Formula; Space group; Case; observed; Theory; Remark; Valence band maximum below the vacuum level [eV]
galena (lead sulfide); -; (001) surface, 14.8 Å film; PbS (Fm-3m): ionisation energy = 5 eV (photoemission threshold); LDA; -; 4.54
YAlO3; R-3c; (11-20) surface, 10.6 Å film; -; HSE06@PBE; -; 7.74
AlInN₆Sc₄(010) surface; C2/m, no. 12; 9.4 Å film; -; HSEsol; -; 4.01
SnGeSi; C2/m; (100) surface, 18.6 Å film, hydrogen-capped; -; LDA; -; 4.46
BiI3-type ferric chloride; -; two-dimensional structure, 1 layer; -; r²SCAN+rVV10; not the ground state; 7.88
SnSi2CGe2; Imm2; (100) surface, 3.8 Å film; -; PBE; -; 4.89
ordered Cd₀.₂Zn₀.₈Se(112̄0) surface; R3m, no. 160; 6.2 Å film; -; r²SCAN; -; 5.98
CGe₂Si(112̄0) surface; P3m1, no. 156; 8.8 Å film; -; LDA; -; 4.50
GeBiSbS4; R3m; sheet, 1 layer; -; rev-vdW-DF2; doubtful; 6.04
lonsdaleite (C); P63/mmc; (10-11) surface, 4.8 Å film, hydrogen-capped; -; r²SCAN; -; 4.00
cubic aluminum antimonide(110) surface; -; 11.0 Å film; ionisation energy = 5.22 eV ((110) face); LDA; -; 5.01
rocksalt magnesium selenide(001) surface; Fm3̄m, no. 225; 10.9 Å film; -; HSE06@PBE; -; 5.92
rhombohedral indium oxide(0001) surface; -; 4.9 Å film; In2O3 (Ia-3): ionisation energy = 8.15 eV; PBE+D3(BJ); -; 5.68
germanium diselenide(010) surface; Fdd2, no. 43; 22.1 Å film; -; r²SCAN; -; 6.02
NaBiS2; R-3m; (11-20) surface, 8.0 Å film; -; HSE06@PBE; -; 5.21
Hf3SSe5; R3; sheet, 2 layers; -; rev-vdW-DF2; -; 5.78
titanium dioxide(B); C2/m, no. 12; (100) surface, 11.6 Å film; TiO2 (anatase, I41/amd): ionisation energy = 7.3 eV (valence band maximum relative to vacuum); PBEsol; doubtful: a label or description may not fit the structure that was computed; 6.09
Mg2SnO4; Pbam; (100) surface, 13.0 Å film; -; PBE; -; 6.49
Bi2Te3; R-3m; sheet, 3 layers; Bi2Te3 (R-3m): ionisation energy = 5.3 eV (photoemission threshold); PBE+D3; -; 5.02
ordered Ge₀.₅Si₀.₅O₂(010) surface; P2₁/c, no. 14; 4.3 Å film; -; LDA; -; 8.84
ordered HfPtSe₃.₅S₀.₅; -; two-dimensional structure; -; PBEsol; doubtful; 5.33
BiSbSe₂Te; R3m, no. 160; two-dimensional structure, 2 layers; -; PBEsol+D3; -; 5.14
2H-molybdenum ditelluride; P6₃/mmc, no. 194; two-dimensional structure, 2 layers; MoTe2 (P63/mmc): ionisation energy = 4.9 eV ((0001) face, photoemission); PBE0@PBE; -; 5.31
InTe; C2/m; (010) surface, 8.9 Å film; -; HSE06; -; 5.29